Simulation summary

TiCrN (Cmmm) by GGA-PBE → theoretical density 5.715 g/cc, mean nearest-neighbour distance 1.973 Å, cell parameter a 6.401 Å, lattice parameter b 7.099 Å, c 2.913 Å, average distance from the Cr site to its 3 nearest neighbors 1.933 Å
α-PbO2-type SnO2 by GGA-PBE → theoretical density 6.742 g/cc, mean nearest-neighbour distance 2.066 Å, cell parameter a 4.794 Å, lattice parameter b 5.830 Å, c 5.312 Å, average distance from the Sn site to its 7 nearest neighbors 2.267 Å [experimental value: a = 4.714, b = 5.727, c = 5.214 Å (powder, X-ray diffraction, on the paper's own axes); SnO2 (P42/mnm): density 7 g/cm³ (288 to 298 K)]
Hf3WO8 (Pmmm) by GGA-PBEsol → theoretical density 11.31 g/cc, mean nearest-neighbour distance 2.149 Å, cell parameter a 3.538 Å, lattice parameter b 4.960 Å, c 7.088 Å, average distance from the W site to its 8 nearest neighbors 2.135 Å
InBN2 (P-6m2) by rev-vdW-DF2 → theoretical density 4.965 g/cc, mean nearest-neighbour distance 1.867 Å, cell parameter a 3.080 Å, c 18.76 Å, average distance from the In site to its 3 nearest neighbors 1.955 Å